Computed values

zincblende zinc(II) oxide, biaxially strained by -1.5% in the (111) plane, cell otherwise fixed; HSE06 hybrid DFT; theoretical smallest direct gap 2.354 eV [measured: unstrained ZnO (zinc blende, F-43m): band gap 3.27 eV]
rutile iridium dioxide; RPBE; density of states within about 0.2 eV of the Fermi level 0.519 states/eV per atom
SSn₂Te, 2D form, under an in-plane biaxial strain of +4%; DFT (PBE); energy relative to the unstrained cell 27.32 meV/atom; mean in-plane stress, positive in tension 2.045 N/m
GeO₈Si₂Sn in Imm2; SevenNet-l3i5+D3(BJ) (machine-learned potential); energy of formation -2.1 eV per atom
Pb2Si4CGe5 in P3m1; DFT-LDA; volume 21 Å³ per atom
ZrHfNbN3 in Imm2; MACE-MPA-0 (machine-learned potential) (remark: without LO-TO splitting); top optical phonon 503 cm⁻¹
GdYO2 in R3m; DFT (PBE); energy of formation -2.7 eV per atom
MoS₈W₃ in Imm2; PBE+D3(BJ); hole mass (harmonic mean over directions) 0.659 m_e
Ga₂SeTe in R3m, under biaxial strain of -0.75% in the (0001) plane; PBE+D3(BJ); lowest optical phonon at the zone centre (negative if imaginary) 50.77 cm⁻¹
GaIn₅N₆ in Pmm2, biaxially strained by +4.5% in the (001) plane, cell otherwise fixed; DFT (PBE); energy relative to the unstrained cell 47.84 meV/atom; mean in-plane stress, positive in tension 10.09 GPa
W3GeSi5 in Fmm2, -1% uniaxial strain along [001]; WC (remark: doubtful); density of states within about 0.2 eV of the Fermi level 0.089 states/eV per atom
zinc-blende ZnS in F-43m; DFT (PBEsol); energy of formation -0.8 eV per atom [measured: formation enthalpy -206 kJ/mol (298 K, thermochemical tables)]
hexagonal-diamond Ge in P63/mmc, -0.75% biaxial strain in the (0001) plane; GFN1-xTB (tight binding) (remark: without LO-TO splitting); top optical phonon 239 cm⁻¹ [measured: unstrained Ge (4-layer polytype, P63/mmc): highest zone-centre phonon 299 cm⁻¹ (powder, Raman)]
Bi₄LaMg₄Na in P2/m; DFT-LDA; hole mass (harmonic mean over directions) 0.288 m_e
Sr2TiNbO6 in P4/mmm; DFT (PBE); lowest optical phonon at the zone centre (negative if imaginary) 83.18 cm⁻¹
Pt₄S₃Se₅ in P3m1, P3m1-ordered, unlike-pair fraction 12%; r2SCAN+D3(BJ); volume 20 Å³ per atom